First-principles data

We ran B3LYP on Mg3Cd (P63/mmc) and found that its θD is 281 K. In the lab, Mg3Cd (P63/mmc) shows a Debye temperature of 290 K (measured at about half the Debye temperature).
We ran HSEsol on Mo₂BC (No. 63) and found that its θD is 767 K. Measurements on Mo2BC (Cmcm) find a Debye temperature of 529 K (orthorhombic, polycrystal, calorimetric, computed per mole of Mo atoms, not per all atoms).
When orthorhombic Sb₂Se₃ (No. 62) is calculated with HSEsol, the θD is 173 K. In the lab, it shows a Debye temperature of 240 K (orthorhombic).
When ε-FeSi (P213) is calculated with B3LYP, the θD is 610 K. Measurements on it find a Debye temperature of 680 K (single crystal, from elastic constants, from measured low-temperature elastic constants).
When rhombohedral B₄C is calculated with HSE06, the θD is 1471 K. In experiments on it, the Debye temperature is 1480 K (polycrystal, from elastic constants, ultrasonic pulse-echo overlap).
We ran r²SCANh on LiF (Fm-3m) and found that its θD is 768 K. As measured, it has a Debye temperature of 735 K (cubic).
We ran B3LYP on K₄Si₂₃ clathrate and found that its θD is 569 K. In the lab, it shows a Debye temperature of 577 K (type-I clathrate).
We ran PBE0 on PtAs2 (Pa-3) and found that its θD is 398 K. In the lab, it shows a Debye temperature of 325 K (approximate).
We ran B3LYP on YAB (YAl₃(BO₃)₄) (No. 155) and found that its θD is 791 K. In experiments on it, the Debye temperature is 820 K (calorimetric, approximate value, from 1.5-25 K data, specific heat).
We ran HSEsol on hcp Y and found that its θD is 269 K. Measurements on it find a Debye temperature of 256 K (low temperature).
We ran r²SCANh on SmCrO₃ (No. 62) and found that its θD is 560 K.
We ran r²SCANh on haydeeite (Cu₃Mg(OH)₆Cl₂) and found that its θD is 437 K.
We ran r²SCANh on rocksalt CaO (No. 225) and found that its θD is 682 K. When it is measured, the Debye temperature is 670 K (298 K, from elastic constants).
We ran r²SCAN0 on hcp Hf (P63/mmc) and found that its θD is 291 K. When it is measured, the Debye temperature is 256 K (hcp).
We ran HSE06 on rocksalt NaI and found that its θD is 160 K. Experimentally, it has a Debye temperature of 164 K (calorimetric, near 0 K, from T^3 law).
We ran HSEsol on SmPd₂Al₃ (No. 191) and found that its θD is 398 K.
We ran PBE0 on FeSi₂ (No. 64) and found that its θD is 785 K. In experiments on it, the Debye temperature is 613 K (calorimetric).
We ran PBE0 on cubic Y₂O₃ and found that its θD is 497 K. In experiments on it, the Debye temperature is 460 K (approximate).
When halite (NaCl) is calculated with r²SCAN0, the θD is 329 K. In experiments on it, the Debye temperature is 321 K (from elastic constants at 4.2 K).
When NaV2O4 (C2/c) is calculated with HSEsol, the θD is 387 K.
We ran PBE0 on chalcopyrite CuGaSe2 (I-42d) and found that its θD is 284 K. Measurements on CuGaSe2 (I-42d) find a Debye temperature of 275 K (chalcopyrite).
We ran HSE06 on NaBrO3 (P213) and found that its θD is 302 K. When it is measured, the Debye temperature is 247 K.
We ran B3LYP on rocksalt VO (No. 225) and found that its θD is 642 K. In the lab, it shows a Debye temperature of 614 K.
When zinc-blende GaP (F-43m) is calculated with r²SCAN0, the θD is 466 K. When it is measured, the Debye temperature is 446 K (300 K).